Simulation summary

DFT-r2SCAN gives Li7NBr4 (Imm2) an E_form of -1.30 eV per atom.
DFT-r2SCAN gives LaRu2Ga2 (P4/mmm) a net magnetic moment μ of 0.21 μB per atom.
DFT-HSE06 predicts that BaZnSbF (P4/nmm) has a net magnetic moment μ of 0.00 μB per atom.
r2SCAN+rVV10 gives Mg7HgTa4O18 (P3) a net magnetic moment μ of 0.00 μB per atom.
an independent-particle absorption spectrum (r2SCAN+rVV10, shifted to HSE06's gap) gives NaInO2 (R-3m) an ion-clamped dielectric constant within the independent-particle approximation (IPA) of 3.45, a Vd of 29.6, a polarization-dependent absorption edge shift of 0.06 eV and a calculated absorption onset relative to the band gap of 0.46 eV.
DFT-HSE06 predicts that Li2CuTaO4 (P2/c) has a calculated band gap of 3.39 eV.
r2SCAN, from the optical spectrum predicts that orthorhombic iridium monosilicide (wavelength: 633, thickness: 10) has a plasma frequency of the conduction electrons of 3.81 eV.
DFT-r2SCAN predicts that Fe2RuIr (I4/mmm) has an E_form of -0.09 eV per atom.
DFT-r2SCAN predicts that Nb3BN (Cmcm) has an electrical resistivity at 300 K of 30.6 μΩ-cm.
r2SCAN with independent particles and HSE06's gap, where absorption reaches 1 per μm gives bromine(III) fluoride (BrF3) (Cmc2_1) (remark: by direct transitions alone, 0.61 eV above the indirect gap) a photon energy at α = 1 × 10⁴ cm⁻¹ of 4.73 eV.
r2SCAN+rVV10 gives Tl2Cu2TiTe4 (C222) (temperature: 300) a lattice thermal conductivity along the most conductive direction at 300 K (BTE, r2SCAN) of 0.48 W/(m K), a worst-direction phonon thermal conductivity kph at 300 K (Boltzmann transport, r2SCAN) of 0.22 W/(m K), a lattice thermal conductivity anisotropy ratio κ_max/κ_min at 300 K (BTE, r2SCAN) of 2.14, an isotope-pure κph at T = 300 K, averaged over directions (BTE, r2SCAN) of 0.38 W/(m K), an average frequency-normalised phonon linewidth at 300 K (Boltzmann transport, r2SCAN) of 6.0 % and a relative coherence contribution to the lattice thermal conductivity at 300 K (BTE, r2SCAN) of 22 %.
DFT-r2SCAN gives LiYS2 (R-3m) a mass density of 3.25 g/cm3, a decomposition energy ΔEd (compound minus competing phases) of -46 meV/atom and a cohesive energy of 5.02 eV per atom.
DFT-r2SCAN predicts that Ru3SnC (Pm-3m) has a V/N of 13.5 A^3/atom.
DFT-r2SCAN predicts that Ca2Pd3Si (R-3m) has a V/N of 18.2 A^3/atom.
DFT-PBE predicts that VMnFe2Co2 (P3m1) has a V/N of 11.6 A^3/atom.
DFT-r2SCAN gives Nb3ReCo2 (P4/mmm) a V/N of 15.2 A^3/atom.
r2SCAN+rVV10 gives Hf2Pd (I4/mmm) a mass density of 13.47 g/cm3, a decomposition energy ΔEd (compound minus competing phases) of -62 meV/atom, a cohesive energy of 6.46 eV per atom and a DOS at EF of 0.56 per eV per atom.
DFT-r2SCAN gives Th2PtGe2 (P6_3mc) a mass density of 10.91 g/cm3, a decomposition energy ΔEd (compound minus competing phases) of 17 meV/atom, a cohesive energy of 6.12 eV per atom and a DOS at EF of 0.09 per eV per atom.
HSE06+D3 predicts that AgPS3 (C2/m) has a net magnetic moment μ of 0.00 μB per atom.
r2SCAN+rVV10 predicts that lead monotelluride (PbTe) (P6_3/mmc) has a V/N of 34.5 A^3/atom. As measured, PbTe (Fm-3m) has a volume of 29.18 Å³/atom (diffraction).
DFT-HSE06 gives Ti2O3(CNO)2 (P-1) a calculated smallest direct gap of 3.42 eV.
DFT-r2SCAN predicts that LaRe2Si2 (I4/mmm) has a net magnetic moment μ of 0.00 μB per atom.
Slack's formula on r2SCAN's elastic constants gives rutile-type ZrO2 (P42/mnm) a κL (Slack, 300 K) of 20.7 W/(m K). In the lab, ZrO2 (phase not stated) shows a thermal conductivity of 2.1 W/(m K) (ceramic, 298 K).
r2SCAN+rVV10 predicts that ReAlGe (P4/nmm) has a net magnetic moment μ of 0.00 μB per atom.
vdW-DF3-opt2 gives Zr3CCl4 (P3m1) a net magnetic moment μ of 0.00 μB per atom.
DFT-PBE predicts that Mg3Ir (P6_3/mmc) has a mass density of 5.85 g/cm3, a decomposition energy ΔEd (compound minus competing phases) of 16 meV/atom, a cohesive energy of 3.27 eV per atom and a DOS at EF of 0.37 per eV per atom.
DFT-HSE06 gives RbTl2Cr3O12 (C2/m) a calculated band gap of 2.83 eV.
r2SCAN+rVV10 gives O-Ti2NbAl a maximum niobium-93 nuclear quadrupole resonance (NQR) line frequency of 2.38 MHz.
r2SCAN+rVV10, without spin-orbit coupling gives Ca2HfP2Br2 (R-3m) a me* of 0.45 m_e.
DFT-r2SCAN gives ThRhPd2 (Cmcm) a net magnetic moment μ of 0.00 μB per atom.
linear response in r2SCAN gives LiAu3 (Pm-3m) a λep (r2SCAN) of 0.29.
Boltzmann equation in r2SCAN+rVV10 predicts that YInTe3 (P3m1) (temperature: 300) has a mean κ_lat at T = 300 K obtained by solving the phonon Boltzmann equation with r2SCAN force constants of 3.36 W/(m K), a worst-direction phonon thermal conductivity kph at 300 K (Boltzmann transport, r2SCAN) of 1.06 W/(m K) and a relative coherence contribution to the lattice thermal conductivity at 300 K (BTE, r2SCAN) of 1 %.